First-principles data

Crystal  Space group  Case  Method  Remark  Result  experimental value
NiPdV  P-6m2  -  r²SCAN  -  lowest optical phonon at the zone centre (negative if imaginary) -63.17 cm⁻¹  -
AgCu2Y3  P4/mmm  -  HISS+SOC  -  volume 22 Å³ per atom  -
NiAs-type magnesium telluride  -  strained +3% in shear between [1-100] and [11-20]  DFT-LDA  without LO-TO splitting  highest zone-center phonon frequency 310 cm⁻¹  -
Y2BiO2  I4/mmm  -  rev-vdW-DF2  -  computed band gap 0.0 eV  band gap = 0 eV (a metal, no gap)
AgSbZn  P4/nmm  -  GGA-PBEsol  -  volume 20 Å³ per atom  -
Mg3NTl  Pm-3m  -  PET-OMAD-S (machine-learned potential)  -  shear modulus (Hill average) 40.26 GPa; Young's modulus (Hill average) 102.0 GPa; elastic constant C11 109.4 GPa; elastic constant C12 54.43 GPa; elastic constant C44 52.03 GPa; Poisson's ratio (Hill average) 0.266  -
Ga2N2Ti3V  P3m1  -  GGA-PBEsol  -  density of states within about 0.2 eV of the Fermi level 0.508 states/eV per atom; shear modulus (Hill average) 121.4 GPa; Young's modulus (Hill average) 296.9 GPa; elastic constant C11 330.9 GPa; elastic constant C12 90.18 GPa; elastic constant C13 112.7 GPa  -
HfSSe  P3m1  biaxially strained by -2.4% in the (0001) plane  rVV10  -  lowest optical phonon at the zone centre (negative if imaginary) 18.88 cm⁻¹  -
CuLa2O2  I4/mmm  -  GGA-PBEsol  -  lowest optical phonon at the zone centre (negative if imaginary) 61.96 cm⁻¹  -
As4Ba2HfRh2Ti  C222  -  HSE  -  density of states within about 0.2 eV of the Fermi level 0.321 states/eV per atom  -
Ca2S4Th  Cmmm  -  r²SCAN  -  static dielectric constant 11  -
HfPtAl  P63/mmc  -  r2SCAN+SOC  -  density of states within about 0.2 eV of the Fermi level 0.731 states/eV per atom  -
In3SeS  P2/m  -  r²SCAN  -  volume 26 Å³ per atom  -
F6FeMg  R-3  -  GGA-PBEsol  doubtful: two programs disagree under PBEsol  volume 13 Å³ per atom  -
InAlN2  R-3m  +3.6% biaxial strain in the (0001) plane  r²SCAN  -  volume 11 Å³ per atom  -
wolframite nickel tungstate  -  biaxially strained by +1% in the (001) plane  PBEsol+U  not the ground state  largest spin moment on one atom 1.777 μB  NiWO4 (P2/c): ordered moment = 2.25 μB (for Ni, by neutron diffraction, on a single crystal)
AsBrCdS2  C2/m  -  r²SCAN  without LO-TO splitting  highest zone-center phonon frequency 369 cm⁻¹  -
GeRhSc  P-62m  -  GGA-PBEsol  -  density of states within about 0.2 eV of the Fermi level 0.412 states/eV per atom  -
Cu2Rh  P-3m1  -  BEEF-vdW  -  volume 13 Å³ per atom  -
KMgRbSe4Zn2  Cm  -  AM05  doubtful: it includes the strain energy of another functional's geometry  formation energy -1.0 eV per atom  -
MgO2Zn  P4/mmm  superlattice with a 1 + 1 repeat  G0W0+BSE  -  refractive index at 589 nm with excitons 1.929  -
lithium gallium telluride  R-3m  -  MS1  -  volume 24 Å³ per atom  -
B2GeMgN4  I-42m  -2.4% strain applied along the [100] axis  rev-vdW-DF2  -  energy relative to the unstrained cell 3.685 meV/atom; uniaxial stress, positive in tension -5.341 GPa  -
AgSn2  Fm-3m  biaxially strained by -1.6% in the (111) plane  r²SCAN  without LO-TO splitting  highest zone-center phonon frequency 120 cm⁻¹  -